Compound & Space group & Case & measured & Theory & Remark & Result \\
\hline
Th₂CmO₆ & Immm & - & - & r²SCAN & - & formation energy per atom -3.8 eV per atom \\
Ba₃Hf₂KNbO₁₀ & Amm2 & - & - & r²SCAN & - & rigidity modulus 65 GPa; Young's modulus of elasticity 163 GPa \\
Mg₂S₄Si & Fd-3m & - & - & r2SCAN+rVV10 & - & formation energy per atom -1.2 eV per atom \\
potassium triniobate (KNb₃O₈) & Cmcm & - & - & r²SCAN & - & density 4.08 g cm⁻³; energy of cohesion 6.42 eV per atom \\
Li₃Ni₂Zn₈ & I-43m & - & - & r²SCAN & - & rigidity modulus 29 GPa; Young's modulus of elasticity 78 GPa \\
Ca₂Na₃O₆Sb(103) & Fddd & - & - & r²SCAN & - & r2SCAN molecular adsorption energy of H₂ -0.08 eV \\
CaN₂Sn & Pna2₁ & - & CaN2Sn (R-3m): band gap = 2.3 eV (UV-vis diffuse reflectance) & HSE06 & - & calculated smallest direct gap 2.53 eV; calculated E_g (with SOC) 2.53 eV; density 4.72 g cm⁻³; decomposition energy (negative if stable) -24 meV per atom \\
N₅V₄ & I4/m & - & - & r²SCAN & - & density 5.61 g cm⁻³; decomposition energy (negative if stable) 87 meV per atom; energy of cohesion 5.86 eV per atom; density of states at the Fermi energy 0.42 per eV per atom \\
ordered MgSe₀.₅S₁.₅ & P2₁ & - & - & HSE06 & - & calculated band-gap energy 3.1 eV \\
Ru₄Sc₂SnTe(112) & P4/mmm & - & - & r²SCAN & - & surface energy σ 1.8 J/m2 \\
Mg2V4B9 & Cmcm & - & - & r²SCAN & - & incompressibility 229 GPa \\
ordered In₀.₅Al₀.₅N & Pmc2₁ & - & In0.5Al0.5N (alloy, wurtzite, P63mc): optical gap = 2.56 eV (film, sputtered on sapphire, degenerate n-type 10^20-10^21 cm-3, Burstein-Moss shifted) & HSE06 & - & calculated band-gap energy 2.5 eV \\
ordered Ba₂Ge₀.₅Si₀.₅ & P4/mmm & - & - & r²SCAN & - & rigidity modulus 12 GPa; Young's modulus of elasticity 30 GPa \\
L12 AlCu₃ & - & - & - & r²SCAN & - & calculated band-gap energy 0.0 eV \\
MnO & I-4m2 & - & MnO (Fm-3m): density = 5.45 g/cm³ (298 K), cohesive energy = 915.1 kJ/mol (298 K) & r²SCAN & - & density 4.62 g cm⁻³; decomposition energy (negative if stable) -74 meV per atom; energy of cohesion 4.95 eV per atom \\
CsH₂Sb & Amm2 & - & - & r2SCAN+rVV10 & - & net magnetization 0.0 μB per atom \\
GeRh₂Sb & Pmc2₁ & - & - & r²SCAN & - & rigidity modulus 76 GPa; Young's modulus of elasticity 195 GPa \\
LaLiNi(11-20) & P-62m & non-spin-polarized & - & r²SCAN & - & surface energy σ 0.8 J/m2 \\
WRh3 & P63/mmc & - & - & r²SCAN & - & rigidity modulus 148 GPa; Young's modulus of elasticity 383 GPa \\
Br₁₂I₇IrLi₂O₁₄Y₁₄ & P-1 & - & - & r²SCAN & - & net magnetization 0.0 μB per atom \\
CsGa₃Pt₄ & P4/mmm & - & - & r2SCAN+rVV10 & - & V/N 21 Å³ per atom \\
Al₂MgP₄Si & Pmn2₁ & - & - & HSE06 & - & calculated band-gap energy 2.4 eV \\
Nd14O20Se & P-3 & - & - & r2SCAN+U & - & density 7.09 g cm⁻³; decomposition energy (negative if stable) 52 meV per atom \\
Zn5SCl4 & I41/a & - & - & HSE06 & - & calculated band-gap energy 3.1 eV \\
BiIn₈(10-10) & P-31m & - & - & r2SCAN+rVV10 & perhaps lowered by a distortion & surface energy σ 0.5 J/m2 \\
BaClFGa₂Ge₂Mg₃O₁₀ & P2₁ & - & - & r²SCAN & - & formation energy per atom -2.5 eV per atom \\
LuOs₂Re₃Ta₄ & P4/mmm & - & - & r²SCAN & - & rigidity modulus 139 GPa; Young's modulus of elasticity 354 GPa \\
O₉P₃Ru & P-1 & - & - & r²SCAN & - & net magnetization 0.0 μB per atom \\
wurtzite MgS & P63mc & neutral Mg vacancy & - & r²SCAN & - & change in net magnetic moment per vacancy 2 μ_B \\
LiNiSm₄ & F-43m & - & - & r²SCAN & - & V/N 27 Å³ per atom \\
CuGa₂In₄Rh₅(001) & Pmmn & - & - & r²SCAN & - & r2SCAN molecular adsorption energy of H₂ -0.34 eV \\
Ba₅O₁₅Ru₄ & R-3m & - & - & HSE06 & - & calculated smallest direct gap 1.77 eV \\